Relaxed structures from a DFT study of Ca on Zr's site in HfZrO4 (Cmmm)

They can include metastable forms and reference structures, such as a clean host or a free molecule. Learned potentials proposed many of the starting structures, and made any amorphous part.

A periodic cell (CaHf12O48Zr11, charge -2), relaxed in r2SCAN with forces of up to 0.16 eV/Å left:
72
Lattice="6.855 -6.8707 0 -6.855 -6.8707 0 0 0 -9.7154" pbc="T T T"
Hf -3.422 -10.292 -9.7
Hf -3.423 -3.435 -9.701
O 0.014 -12.413 -8.098
Zr 0.005 -10.302 -8.097
O -3.408 -9.096 -8.096
O 3.434 -8.948 -8.094
O -0.004 -8.193 -8.096
Ca -3.434 -6.867 -8.097
Zr 3.424 -6.867 -8.097
O -0.001 -5.54 -8.097
O 3.423 -4.785 -8.096
O -3.426 -4.635 -8.098
Zr 0.003 -3.432 -8.097
O 0.002 -1.321 -8.095
Hf -3.421 -10.297 -6.492
O -1.334 -10.315 -6.474
O 1.344 -10.295 -6.474
Hf -6.836 -6.866 -6.469
Hf -0.019 -6.867 -6.469
O 2.087 -6.868 -6.474
O 4.769 -6.861 -6.475
Hf -3.423 -3.441 -6.492
O -1.335 -3.427 -6.473
O 1.344 -3.431 -6.476
O -4.852 -6.871 -6.314
O -2.003 -6.862 -6.318
Zr 0.005 -10.303 -4.855
O -3.422 -9 -4.854
Zr -3.425 -6.868 -4.874
Zr 3.43 -6.867 -4.86
O -3.427 -4.733 -4.853
Zr 0.006 -3.431 -4.855
O -0.05 -12.403 -4.843
O 3.433 -8.97 -4.845
O 0.048 -8.201 -4.845
O 0.055 -5.531 -4.845
O 3.429 -4.763 -4.845
O -0.052 -1.331 -4.843
Hf -3.421 -10.305 -3.238
O -1.339 -10.283 -3.238
O 1.348 -10.323 -3.239
Hf 3.432 -10.298 -3.238
Hf -6.847 -6.866 -3.238
O -4.798 -6.868 -3.238
O -2.055 -6.864 -3.237
Hf -0.005 -6.866 -3.239
O 2.086 -6.866 -3.24
O 4.772 -6.864 -3.238
O -1.341 -3.457 -3.238
O 1.349 -3.406 -3.238
O -0.045 -12.403 -1.632
Zr 0.005 -10.302 -1.621
O -3.419 -9.002 -1.624
O 3.432 -8.969 -1.634
O 0.052 -8.201 -1.634
Zr -3.428 -6.866 -1.6
Zr 3.428 -6.864 -1.619
O 0.054 -5.532 -1.633
O 3.429 -4.764 -1.634
O -3.429 -4.733 -1.621
Zr 0.005 -3.432 -1.622
O -0.056 -1.332 -1.634
O -4.854 -6.89 -0.163
O -2.002 -6.865 -0.162
O -1.335 -10.316 -0.003
O 1.344 -10.29 -0.003
Hf -6.836 -6.868 -0.01
Hf -0.02 -6.867 -0.01
O 2.087 -6.869 -0.004
O 4.769 -6.865 -0.004
O -1.336 -3.426 -0.004
O 1.344 -3.433 -0.002

A periodic cell (CaHf12O48Zr11), relaxed in r2SCAN with forces of up to 0.24 eV/Å left:
72
Lattice="6.855 -6.8707 0 -6.855 -6.8707 0 0 0 -9.7154" pbc="T T T"
O -1.398 -10.264 -9.695
O 1.318 -10.246 -9.707
Hf 3.401 -10.22 -9.69
O -4.702 -7.395 -9.656
O 2.132 -6.803 -9.701
O 4.79 -6.849 -9.709
O -1.374 -3.401 -9.714
Hf -0.062 -0.081 -9.687
O -4.084 -8.531 -8.905
O 0.068 -12.438 -8.125
Zr -0.01 -10.317 -8.096
O 3.421 -8.868 -8.07
O 0.019 -8.196 -8.092
Zr 3.439 -6.806 -8.067
O -0.04 -5.567 -8.065
O -3.482 -4.566 -8.109
O 3.425 -4.595 -8.098
Zr -0.012 -3.464 -8.109
O -0.042 -1.351 -8.063
Ca -3.18 -6.686 -8.03
O -1.401 -10.263 -6.494
O 1.315 -10.286 -6.467
Hf 3.404 -10.282 -6.485
Hf -6.771 -6.876 -6.459
O 4.803 -6.791 -6.477
O -1.36 -3.442 -6.476
O 1.356 -3.414 -6.487
O -4.785 -6.894 -6.369
Hf 0.036 -6.894 -6.446
O 2.145 -6.808 -6.448
Hf 3.398 -3.596 -6.304
O -1.95 -6.933 -6.241
O -3.442 -9.026 -4.869
Zr -3.439 -6.872 -4.879
O -3.45 -4.746 -4.872
Zr -0.033 -3.44 -4.859
O -0.005 -12.412 -4.842
Zr -0.014 -10.31 -4.846
O 3.432 -8.99 -4.811
O 0.101 -8.22 -4.826
Zr 3.518 -6.951 -4.838
O 0.08 -5.539 -4.842
O 3.428 -4.8 -4.806
O -0.035 -1.323 -4.825
O 2.135 -6.861 -3.25
O -1.382 -3.501 -3.252
Hf -3.456 -10.267 -3.215
O -1.36 -10.327 -3.224
O 1.323 -10.345 -3.228
Hf -6.797 -6.863 -3.212
O -4.751 -6.871 -3.205
O -2.027 -6.88 -3.229
Hf 0.058 -6.874 -3.242
O 4.813 -6.818 -3.201
Hf -3.462 -3.496 -3.224
O 1.325 -3.41 -3.241
O -3.402 -8.977 -1.694
O 3.426 -8.961 -1.662
Zr -3.292 -6.861 -1.651
O 0.056 -5.558 -1.65
Zr -0.017 -10.303 -1.606
O 0.093 -8.212 -1.628
Zr 3.424 -6.886 -1.631
O -3.494 -4.756 -1.554
O 3.401 -4.743 -1.642
Zr -0.044 -3.47 -1.633
O -0.041 -1.344 -1.627
O 0.116 -12.446 -1.525
O -1.947 -6.833 -0.179
Hf 3.361 -3.452 -0.095
Hf 0.036 -6.876 -0.004
O 1.278 -3.6 -0.041

A periodic cell (CaHf12O48Zr11, charge +2), relaxed in r2SCAN with forces of up to 0.75 eV/Å left:
72
Lattice="6.855 -6.8707 0 -6.855 -6.8707 0 0 0 -9.7154" pbc="T T T"
O 1.313 -10.282 -9.678
O 1.313 -3.462 -9.678
Hf 6.732 -6.872 -9.623
O -4.956 -6.871 -8.444
O -0.207 -12.384 -8.066
Zr -0.097 -10.284 -8.105
O -3.371 -9.072 -8.125
O 3.422 -8.951 -8.114
O -0.111 -8.159 -8.116
Ca -2.743 -6.869 -8.12
Zr 3.391 -6.87 -8.108
O -0.115 -5.586 -8.116
O 3.422 -4.79 -8.114
O -3.371 -4.668 -8.125
Zr -0.097 -3.46 -8.106
O -0.208 -1.36 -8.067
O -4.921 -6.872 -7.026
O 1.308 -10.302 -6.534
Hf 3.384 -10.304 -6.518
Hf 0.076 -6.872 -6.458
O 2.118 -6.871 -6.484
O 4.724 -6.871 -6.464
O 1.308 -3.441 -6.534
Hf 3.384 -3.437 -6.518
O -1.379 -10.293 -6.435
Hf 6.683 -6.872 -6.429
O -1.379 -3.45 -6.435
O -1.906 -6.873 -6.136
O 0.07 -12.441 -4.864
Zr 0.008 -10.305 -4.862
O -3.531 -8.96 -4.907
Zr -3.432 -6.871 -4.926
O -3.53 -4.782 -4.908
Zr 0.008 -3.438 -4.862
O 0.07 -1.303 -4.864
O 3.419 -8.98 -4.849
O 0.131 -8.213 -4.849
Zr 3.43 -6.871 -4.834
O 0.13 -5.531 -4.849
O 3.419 -4.762 -4.849
O -2.052 -6.871 -3.364
Hf 3.417 -10.31 -3.257
O -4.739 -6.871 -3.271
Hf 0.093 -6.872 -3.266
Hf 3.417 -3.432 -3.257
O -1.351 -10.284 -3.242
O 1.347 -10.347 -3.249
Hf -6.781 -6.872 -3.19
O 2.123 -6.87 -3.234
O 4.835 -6.871 -3.244
O -1.351 -3.459 -3.242
O 1.346 -3.398 -3.249
Zr -3.257 -6.871 -1.8
O 3.424 -8.983 -1.664
O 0.108 -8.211 -1.674
Zr 3.473 -6.871 -1.653
O 0.106 -5.533 -1.673
O 3.424 -4.759 -1.663
Zr 0.019 -10.309 -1.625
O -3.52 -8.943 -1.607
O -3.519 -4.8 -1.607
Zr 0.019 -3.435 -1.625
O 0.116 -12.448 -1.536
O 0.115 -1.296 -1.537
O -1.906 -6.875 -0.378
O -1.372 -10.309 -0.064
Hf 0.083 -6.873 -0.064
O -1.372 -3.434 -0.064
Hf 3.396 -10.305 -0.005
O 2.129 -6.871 -0.026
O 4.777 -6.871 -0.013
Hf 3.396 -3.436 -0.004

A periodic cell (CaHf12O48Zr11, charge +1, atomic moments summing to 0.9 μB), relaxed in r2SCAN with forces of up to 0.48 eV/Å left:
72
Lattice="6.855 -6.8707 0 -6.855 -6.8707 0 0 0 -9.7154" pbc="T T T"
O -1.376 -10.251 -9.692
O 1.331 -10.236 -9.706
Hf 3.408 -10.238 -9.687
O -4.755 -7.452 -9.703
Hf 0.025 -6.876 -9.711
Hf 6.703 -6.89 -9.676
O 2.113 -6.811 -9.705
O 4.743 -6.812 -9.709
O -1.359 -3.401 -9.713
O -4.315 -8.554 -8.962
O 0.078 -12.421 -8.12
Zr 0.016 -10.292 -8.086
O 3.425 -8.876 -8.069
O 0.036 -8.183 -8.077
Zr 3.396 -6.822 -8.058
O -0.046 -5.546 -8.079
O -3.472 -4.572 -8.1
O 3.429 -4.592 -8.114
Zr -0.054 -3.441 -8.073
O -0.082 -1.328 -8.076
Ca -3.192 -6.698 -8.027
O -1.397 -10.254 -6.5
O 1.322 -10.283 -6.457
Hf 3.402 -10.285 -6.473
Hf -6.785 -6.868 -6.455
O 4.794 -6.775 -6.489
O -1.353 -3.435 -6.456
O 1.365 -3.396 -6.498
O -4.791 -6.922 -6.386
Hf 0.034 -6.872 -6.438
O 2.141 -6.793 -6.434
Hf 3.41 -3.628 -6.312
O -1.953 -6.937 -6.239
O -3.438 -9.043 -4.885
Zr -3.455 -6.886 -4.896
O -3.452 -4.759 -4.871
O 0.002 -12.407 -4.833
Zr -0.018 -10.292 -4.843
O 3.44 -8.998 -4.806
O 0.112 -8.2 -4.82
Zr 3.543 -6.961 -4.838
O 0.088 -5.519 -4.837
O 3.441 -4.809 -4.796
Zr -0.002 -3.42 -4.847
O -0.043 -1.308 -4.821
O -2.012 -6.88 -3.252
O 2.14 -6.861 -3.26
Hf -3.443 -10.26 -3.234
O -1.349 -10.315 -3.22
O 1.334 -10.341 -3.233
O -4.742 -6.897 -3.2
Hf 0.078 -6.853 -3.242
O 4.817 -6.851 -3.185
Hf -6.792 -6.847 -3.205
Hf -3.456 -3.512 -3.227
O -1.367 -3.486 -3.242
O 1.334 -3.397 -3.224
O -3.372 -9.005 -1.677
O 3.43 -8.985 -1.656
Zr -3.245 -6.876 -1.698
O 3.423 -4.776 -1.667
Zr 0.013 -10.283 -1.614
O 0.105 -8.195 -1.635
Zr 3.395 -6.928 -1.64
O 0.062 -5.532 -1.619
O -3.477 -4.784 -1.55
Zr -0.057 -3.443 -1.637
O -0.016 -1.332 -1.58
O 0.103 -12.429 -1.527
O -1.974 -6.926 -0.16
Hf 3.446 -3.539 -0.152
O 1.343 -3.542 -0.011

A periodic cell (CaHf24O96Zr23, charge -2), relaxed in r2SCAN:
144
Lattice="-13.71 0 0 -6.855 -6.8707 9.7154 -6.855 6.8707 9.7154" pbc="T T T"
O -4.767 -0.001 -0.001
O -2.091 -0.001 -0.001
Ca -10.285 0 1.62
Zr -3.429 -0.001 1.619
O -15.8 0 3.239
Hf -13.69 0 3.246
Hf -6.878 0 3.246
O -4.767 -0.001 3.239
O -11.711 -0.002 3.413
O -8.857 0.001 3.413
Zr -10.284 -0.001 4.827
Zr -3.429 0 4.849
Zr -13.717 -3.433 4.858
Zr -6.85 -3.433 4.857
O -10.283 -2.132 4.864
O -3.429 -2.116 4.854
O -13.761 -1.334 4.874
O -6.808 -1.334 4.874
O -13.76 1.333 4.874
O -6.807 1.333 4.875
O -10.284 2.131 4.864
O -3.429 2.115 4.854
Zr -13.717 3.432 4.858
Zr -6.85 3.432 4.857
Hf -17.139 -3.433 6.49
O -15.056 -3.448 6.483
O -12.366 -3.424 6.472
Hf -10.283 -3.438 6.463
O -8.201 -3.424 6.472
O -5.511 -3.448 6.482
O -15.795 0 6.481
Hf -13.711 0 6.477
O -11.643 -0.001 6.509
O -8.925 -0.001 6.51
Hf -6.857 0 6.477
O -4.772 -0.001 6.481
Hf -17.138 3.432 6.491
O -15.056 3.447 6.482
O -12.366 3.423 6.472
Hf -10.284 3.437 6.463
O -8.201 3.423 6.472
O -5.511 3.447 6.483
O -13.661 -5.538 8.079
O -6.905 -5.538 8.08
O -10.284 -4.756 8.099
O -17.14 -4.74 8.09
Zr -13.705 -3.439 8.097
Zr -6.862 -3.439 8.097
O -17.139 -2.102 8.081
O -10.284 -2.118 8.101
O -13.714 -1.324 8.101
O -6.853 -1.324 8.101
Zr -17.139 0 8.093
Zr -10.284 0 8.081
O -13.714 1.323 8.101
O -6.853 1.323 8.101
O -17.139 2.101 8.082
O -10.284 2.117 8.101
Zr -13.705 3.438 8.097
Zr -6.862 3.438 8.097
O -17.137 4.739 8.089
O -10.284 4.755 8.099
O -13.662 5.537 8.08
O -6.907 5.537 8.079
O -19.227 -3.424 9.707
Hf -17.138 -3.442 9.733
O -15.05 -3.425 9.707
O -12.363 -3.433 9.723
Hf -10.283 -3.438 9.715
O -8.203 -3.433 9.723
O -18.49 -0.001 9.714
O -15.788 -0.001 9.714
Hf -13.713 -0.001 9.716
O -11.63 0 9.72
O -8.937 -0.001 9.72
Hf -6.854 -0.001 9.716
O -19.227 3.426 9.707
Hf -17.139 3.443 9.733
O -15.05 3.423 9.707
O -12.364 3.433 9.723
Hf -10.284 3.438 9.715
O -8.204 3.432 9.723
O -20.556 -5.547 11.334
O -13.719 -5.547 11.334
O -10.284 -4.756 11.334
O -17.139 -4.634 11.334
Zr -20.554 -3.44 11.335
Zr -13.723 -3.44 11.334
O -17.139 -2.079 11.335
O -10.283 -2.112 11.335
O -20.565 -1.324 11.335
O -13.712 -1.324 11.335
Zr -17.139 0 11.334
Zr -10.284 -0.001 11.335
O -20.565 1.323 11.335
O -13.712 1.323 11.335
O -17.14 2.078 11.335
O -10.283 2.111 11.335
Zr -20.555 3.44 11.335
Zr -13.723 3.439 11.334
O -17.136 4.633 11.335
O -10.283 4.755 11.335
O -20.559 5.546 11.335
O -13.721 5.546 11.335
O -21.914 -3.433 12.946
Hf -17.138 -3.444 12.936
O -12.363 -3.433 12.946
O -22.647 0 12.95
O -11.63 0 12.949
O -21.914 3.432 12.946
Hf -17.139 3.442 12.936
O -12.364 3.432 12.946
O -19.227 -3.425 12.963
O -15.05 -3.425 12.962
Hf -10.283 -3.439 12.954
Hf -20.564 0 12.954
O -18.49 0 12.955
O -15.787 0 12.955
Hf -13.713 0 12.953
O -19.227 3.425 12.962
O -15.05 3.423 12.962
Hf -10.284 3.437 12.954
O -17.138 -2.102 14.588
O -10.284 -2.118 14.568
O -20.563 -1.324 14.568
O -13.714 -1.324 14.568
Zr -23.994 -0.001 14.589
Zr -17.139 -0.001 14.576
O -20.563 1.323 14.569
O -13.714 1.323 14.569
O -17.139 2.101 14.588
O -10.284 2.117 14.568
O -22.634 0 16.16
Hf -20.567 0 16.192
O -18.482 -0.001 16.188
O -15.795 0 16.189
Hf -13.711 0 16.192
O -11.643 0 16.16
Zr -23.994 0 17.842
Zr -17.139 -0.001 17.82
O -25.421 -0.006 19.256
O -22.567 0.001 19.257
Hf -27.4 -0.001 19.423
Hf -20.588 0 19.423

A periodic cell (CaHf24O96Zr23), relaxed in r2SCAN:
144
Lattice="-13.71 0 0 -6.855 -6.8707 9.7154 -6.855 6.8707 9.7154" pbc="T T T"
O -4.728 0.001 0.008
Zr -3.404 -0.019 1.649
Ca -10.035 0.174 1.679
O -15.765 -0.005 3.238
Hf -13.628 -0.016 3.247
O -4.734 -0.021 3.239
Hf -6.827 -0.009 3.259
O -11.639 -0.047 3.356
O -8.811 -0.071 3.485
Zr -10.29 0.001 4.849
O -10.299 2.13 4.838
O -3.427 2.096 4.813
Zr -6.85 3.42 4.846
Zr -13.736 -3.427 4.859
Zr -6.853 -3.429 4.862
O -10.291 -2.156 4.893
O -17.128 -2.132 4.867
O -13.739 -1.331 4.882
O -6.768 -1.348 4.884
Zr -17.101 -0.019 4.854
O -13.708 1.323 4.86
O -6.793 1.323 4.875
Zr -13.713 3.424 4.854
Hf -17.155 3.431 6.405
O -8.227 3.404 6.438
Hf -17.143 -3.464 6.485
O -15.059 -3.469 6.488
O -8.196 -3.453 6.499
O -5.51 -3.462 6.471
O -12.357 -3.417 6.471
O -15.78 0.02 6.485
Hf -13.698 0.012 6.485
O -11.631 -0.004 6.525
O -8.921 -0.028 6.519
Hf -6.849 -0.017 6.477
O -4.756 0.009 6.475
O -15.064 3.429 6.457
O -12.377 3.423 6.484
Hf -10.303 3.402 6.474
O -5.527 3.437 6.472
Hf -10.281 -3.394 6.565
O -17.158 2.123 8.034
O -17.11 4.751 7.964
O -13.617 -5.533 8.068
O -17.195 -4.763 8.137
O -10.278 -4.764 8.118
Zr -6.832 -3.456 8.107
Zr -13.691 -3.433 8.096
O -17.131 -2.088 8.054
O -10.28 -2.111 8.143
O -13.716 -1.315 8.106
O -6.819 -1.346 8.106
Zr -17.137 -0.007 8.077
Zr -10.269 0.016 8.096
O -13.722 1.34 8.107
O -6.888 1.293 8.087
O -10.284 2.115 8.107
Zr -6.914 3.396 8.071
Zr -13.743 3.454 8.089
O -10.283 4.753 8.09
O -13.643 5.55 8.067
O -6.886 5.515 8.074
O -6.719 -5.596 8.164
O -19.286 3.264 9.645
Hf -17.205 3.425 9.569
Hf -13.67 -6.861 9.702
Hf -10.276 -3.453 9.746
O -8.189 -3.47 9.718
O -19.212 -3.377 9.713
Hf -17.133 -3.356 9.729
O -15.051 -3.413 9.696
O -12.359 -3.442 9.73
Hf -20.557 -0.016 9.714
Hf -13.705 0.011 9.717
O -11.629 0.01 9.726
O -8.922 -0.003 9.725
O -18.473 0.062 9.715
O -15.795 0.069 9.716
O -12.395 3.44 9.717
Hf -10.307 3.441 9.72
O -8.227 3.443 9.726
O -15.115 3.507 9.723
O -18.412 6.341 9.749
O -8.912 6.837 9.713
Hf -6.91 6.783 9.732
O -17.802 5.213 10.503
O -20.474 -5.585 11.296
O -13.749 -5.552 11.346
O -10.269 -4.777 11.332
O -17.166 -4.559 11.318
Zr -20.541 -3.458 11.333
Zr -13.725 -3.432 11.331
O -10.273 -2.114 11.331
O -17.126 -1.985 11.342
O -20.541 -1.335 11.336
O -13.724 -1.313 11.337
Zr -10.27 0.004 11.322
Zr -17.135 0.089 11.327
O -20.565 1.306 11.343
O -13.727 1.34 11.338
O -10.292 2.112 11.332
O -17.146 2.308 11.33
Zr -20.556 3.404 11.314
Zr -13.74 3.449 11.328
O -10.291 4.75 11.341
O -13.717 5.558 11.328
O -20.592 5.51 11.351
O -21.903 -3.455 12.935
Hf -17.143 -3.395 12.935
O -12.364 -3.44 12.933
Hf -10.278 -3.449 12.931
O -22.633 0.001 12.946
O -11.626 0.009 12.939
O -21.911 3.407 12.944
O -12.384 3.427 12.945
O -15.112 3.504 12.947
O -19.22 -3.408 12.961
O -15.059 -3.415 12.956
Hf -20.553 -0.012 12.954
Hf -13.701 0.008 12.955
O -18.457 0.079 12.966
O -15.785 0.082 12.95
Hf -10.288 3.427 12.955
O -19.2 3.467 12.954
Hf -17.162 3.287 13.158
O -10.283 -2.114 14.529
Zr -10.288 -0.002 14.546
O -17.137 -2.101 14.6
O -20.536 -1.325 14.57
O -13.709 -1.319 14.57
Zr -17.092 -0.066 14.585
O -20.539 1.329 14.562
O -13.708 1.327 14.576
O -10.285 2.104 14.568
O -17.13 2.079 14.661
O -22.608 0.009 16.152
Hf -20.514 0.011 16.179
O -18.447 -0.004 16.181
O -15.76 0.021 16.209
Hf -13.662 -0.01 16.198
O -11.603 -0.003 16.165
Zr -23.863 -0.009 17.765
Zr -17.136 -0.013 17.809
O -22.515 0.038 19.22

A periodic cell (CaHf12O48Zr11), relaxed in HSE06 with forces of up to 0.60 eV/Å left:
72
Lattice="6.855 -6.8707 0 -6.855 -6.8707 0 0 0 -9.7154" pbc="T T T"
O -1.389 -10.264 -9.695
O 1.304 -10.247 -9.707
Hf 3.401 -10.219 -9.692
O -4.69 -7.4 -9.652
O 2.144 -6.805 -9.702
O 4.777 -6.845 -9.709
Hf -0.068 -0.079 -9.686
O -4.091 -8.517 -8.9
O 0.064 -12.431 -8.123
Zr -0.011 -10.315 -8.097
O 3.421 -8.865 -8.07
O 0.015 -8.202 -8.092
Zr 3.44 -6.816 -8.067
O -0.041 -5.56 -8.068
O -3.483 -4.561 -8.107
O 3.424 -4.603 -8.103
Zr -0.018 -3.463 -8.107
O -0.049 -1.357 -8.064
Ca -3.179 -6.688 -8.027
O -1.392 -10.263 -6.495
O 1.301 -10.288 -6.467
Hf 3.404 -10.277 -6.479
Hf -6.768 -6.878 -6.456
O 2.154 -6.807 -6.455
O 4.789 -6.792 -6.477
O -1.347 -3.444 -6.472
O 1.346 -3.414 -6.49
O -4.777 -6.894 -6.357
Hf 0.033 -6.893 -6.443
Hf 3.398 -3.596 -6.311
O -1.956 -6.933 -6.231
O -3.442 -9.024 -4.873
Zr -3.436 -6.874 -4.883
O -3.451 -4.752 -4.868
Zr -0.031 -3.439 -4.857
O -0.007 -12.404 -4.841
Zr -0.014 -10.308 -4.846
O 3.433 -8.976 -4.811
O 0.104 -8.227 -4.825
Zr 3.512 -6.949 -4.841
O 0.084 -5.529 -4.842
O 3.429 -4.803 -4.818
O -0.038 -1.331 -4.824
Hf -3.453 -10.271 -3.22
O -1.345 -10.327 -3.225
O 1.311 -10.345 -3.227
Hf -6.795 -6.864 -3.212
O -4.735 -6.873 -3.203
O -2.04 -6.879 -3.226
Hf 0.056 -6.872 -3.243
O 2.146 -6.86 -3.248
O 4.799 -6.822 -3.205
Hf -3.461 -3.49 -3.223
O -1.368 -3.499 -3.25
O 1.316 -3.41 -3.242
O -3.396 -8.978 -1.698
O 3.426 -8.95 -1.66
O 0.059 -5.551 -1.651
Zr -0.018 -10.305 -1.605
O 0.095 -8.221 -1.63
Zr -3.283 -6.87 -1.647
Zr 3.424 -6.884 -1.634
O -3.493 -4.767 -1.557
O 3.402 -4.749 -1.641
Zr -0.04 -3.471 -1.633
O -0.038 -1.351 -1.623
O 0.112 -12.441 -1.527
O -1.953 -6.836 -0.183
Hf 3.36 -3.45 -0.098
Hf 0.036 -6.877 -0.006
O 1.266 -3.595 -0.038
O -1.36 -3.402 -0.002

A periodic cell (CaHf12O48Zr11, charge -2), relaxed in HSE06 with forces of up to 0.20 eV/Å left:
72
Lattice="6.855 -6.8707 0 -6.855 -6.8707 0 0 0 -9.7154" pbc="T T T"
Hf -3.424 -10.295 -9.7
Hf -3.423 -3.433 -9.699
O 0.013 -12.405 -8.097
Zr 0.003 -10.302 -8.096
O -3.415 -9.103 -8.096
O 3.432 -8.937 -8.095
O -0.005 -8.199 -8.096
Ca -3.429 -6.867 -8.095
Zr 3.426 -6.866 -8.096
O -0.001 -5.534 -8.097
O 3.425 -4.795 -8.097
O -3.426 -4.631 -8.098
Zr 0.003 -3.432 -8.095
O 0.003 -1.329 -8.095
Hf -3.424 -10.299 -6.493
O -1.324 -10.315 -6.474
O 1.33 -10.293 -6.474
Hf -6.83 -6.868 -6.468
Hf -0.024 -6.866 -6.467
O 2.099 -6.869 -6.473
O 4.759 -6.863 -6.474
Hf -3.423 -3.438 -6.492
O -1.324 -3.426 -6.474
O 1.33 -3.436 -6.475
O -4.844 -6.87 -6.306
O -2.008 -6.863 -6.308
Zr 0.004 -10.304 -4.857
O -3.422 -8.998 -4.853
Zr -3.425 -6.868 -4.88
Zr 3.43 -6.867 -4.861
O -3.427 -4.736 -4.853
Zr 0.004 -3.431 -4.858
O -0.05 -12.395 -4.843
O 3.432 -8.961 -4.844
O 0.052 -8.209 -4.843
O 0.057 -5.524 -4.843
O 3.429 -4.773 -4.844
O -0.054 -1.339 -4.843
O -1.329 -10.282 -3.239
O 1.336 -10.324 -3.239
Hf 3.432 -10.296 -3.24
Hf -6.844 -6.867 -3.24
O -4.783 -6.868 -3.239
O -2.067 -6.866 -3.24
Hf -0.007 -6.866 -3.239
O 2.098 -6.868 -3.239
O 4.76 -6.864 -3.238
O -1.329 -3.457 -3.239
O 1.336 -3.407 -3.239
Hf 3.431 -3.439 -3.238
O -0.046 -12.396 -1.633
Zr 0.004 -10.303 -1.622
O -3.42 -8.998 -1.625
O 3.431 -8.961 -1.634
O 0.054 -8.209 -1.634
Zr -3.425 -6.866 -1.599
Zr 3.429 -6.865 -1.617
O 0.057 -5.524 -1.634
O 3.429 -4.773 -1.633
O -3.428 -4.735 -1.622
Zr 0.004 -3.43 -1.621
O -0.055 -1.338 -1.635
O -4.843 -6.878 -0.172
O -2.009 -6.864 -0.17
O -1.323 -10.315 -0.004
O 1.33 -10.29 -0.002
Hf -6.831 -6.868 -0.01
Hf -0.024 -6.866 -0.01
O 2.099 -6.869 -0.004
O 4.758 -6.865 -0.003
O -1.323 -3.424 -0.003
O 1.33 -3.435 -0.002

A periodic cell (CaHf12O48Zr11, charge -1, net moment 1 μB), relaxed in HSE06:
72
Lattice="6.855 -6.8707 0 -6.855 -6.8707 0 0 0 -9.7154" pbc="T T T"
O 1.329 -10.277 -9.713
Hf 3.429 -10.29 -9.693
O 4.705 -6.866 -9.713
Hf 6.694 -6.867 -9.712
O 1.329 -3.456 -9.713
Hf 3.429 -3.444 -9.693
O 0.017 -12.411 -8.117
Zr 0.005 -10.294 -8.093
O -3.448 -9.094 -8.104
O 3.425 -8.936 -8.089
O -0.002 -8.195 -8.093
Ca -3.339 -6.867 -8.084
Zr 3.361 -6.867 -8.067
O 0 -5.539 -8.093
O 3.423 -4.798 -8.09
O -3.45 -4.64 -8.104
Zr 0.004 -3.439 -8.093
O 0.015 -1.323 -8.116
Hf -3.434 -10.293 -6.49
O -1.331 -10.312 -6.478
O 1.322 -10.298 -6.467
Hf -6.82 -6.867 -6.469
Hf -0.01 -6.867 -6.457
O 4.766 -6.866 -6.496
Hf -3.434 -3.441 -6.49
O -1.331 -3.424 -6.478
O 1.322 -3.435 -6.467
O 2.109 -6.868 -6.44
O -4.83 -6.868 -6.345
O -1.996 -6.866 -6.298
Zr -0.013 -10.305 -4.852
O -3.424 -8.992 -4.853
Zr -3.446 -6.867 -4.913
Zr 3.499 -6.867 -4.859
O -3.426 -4.742 -4.852
Zr -0.013 -3.429 -4.852
O -0.042 -12.405 -4.838
O 3.441 -8.965 -4.834
O 0.061 -8.212 -4.843
O 0.063 -5.522 -4.842
O 3.44 -4.769 -4.833
O -0.043 -1.329 -4.839
O -2.031 -6.867 -3.278
Hf 0.052 -6.867 -3.252
O 2.12 -6.868 -3.261
O -1.338 -10.274 -3.221
O 1.33 -10.333 -3.239
Hf 3.42 -10.298 -3.241
Hf -6.81 -6.867 -3.225
O -4.751 -6.867 -3.237
O 4.783 -6.867 -3.21
O -1.338 -3.461 -3.221
O 1.33 -3.4 -3.239
Hf 3.42 -3.436 -3.24
Zr -3.278 -6.867 -1.709
O -0.015 -12.406 -1.598
Zr 0.01 -10.292 -1.616
O -3.461 -8.964 -1.596
O 3.425 -8.962 -1.636
O 0.062 -8.204 -1.639
Zr 3.391 -6.867 -1.637
O 0.063 -5.529 -1.639
O -3.462 -4.77 -1.596
O 3.424 -4.771 -1.636
Zr 0.01 -3.442 -1.616
O -0.016 -1.328 -1.598
O -4.852 -6.869 -0.173
O -1.998 -6.866 -0.181
O -1.328 -10.314 -0.003
Hf -0.007 -6.867 -0.007
O 2.09 -6.868 -0.006
O -1.328 -3.421 -0.003
